According to r2SCAN, ordered W0.5Mo0.5Al (P4mm, #99) has a volume of 15.3 Å³ per atom. At the r2SCAN level, PrVGe3 (P63/mmc, #194) shows a volume of 19.4 Å³ per atom. At the r2SCAN level, La21Mn8Sn7C12 (Fm-3m, #225) shows a volume of 24.0 Å³ per atom. Experimentally, it has a volume of 24.45 Å³/atom (295 K, diffraction). According to r2SCAN, Co2Ni9Ir (P4/mmm) has a volume of 11.0 Å³ per atom.